First-principles data

BaTa2O6 (Pbam) / DFT-PBEsol / V/N 14 A^3/atom
Ta2CrIr (P4/mmm), (001) in-plane biaxial strain of -2.4% / DFT-HSE06 / calculated energy gap 0.0 eV
HgPb3S3Se (Pmmm) / PET-OMAD-S (machine-learned potential) / K0 56 GPa
SnPbAuBr7 (P1) / DFT-r2SCAN (remark: doubtful) / static dielectric constant κ 21
WVS2Se2 (P3m1) / HSE06+D3(BJ) / formation energy from the elements -0.9 eV per atom
Li2TlCl3 (Immm) / BEEF-vdW / harmonic mean of the directional hole effective masses 1.002 mₑ
HfGeO4 (Pmmm) / DFT-PBEsol / V/N 11 A^3/atom [lab value: HfGeO4 (I41/a): volume = 10.34 Å³/atom (diffraction)]
TiRuAl2 (P4/mmm) / DFT-r2SCAN / K0 152 GPa
Cs2MoCl4Br2 (I4/mmm) / DFT-r2SCAN / formation energy from the elements -1.7 eV per atom
Na2WO4 (I-42m) / DFT-r2SCAN / density 3.711 g/cc / average nearest-neighbor distance 1.933 Å / cell length a 5.629 Å / average of the 4 shortest interatomic distances from the W site 1.781 Å
CsLi5Bi2 (P3m1) / DFT-HSE06 / cell length a 4.841 Å / length of lattice vector c 11.25 Å / density 4.258 g/cc / average nearest-neighbor distance 2.877 Å
WAlO4 (C2/m), (001) in-plane biaxial strain of +2% / PET-OMAD-S+D3(BJ) (machine-learned potential) / strain energy per atom 8.585 meV per atom / mean in-plane stress (negative in compression) 7.110 GPa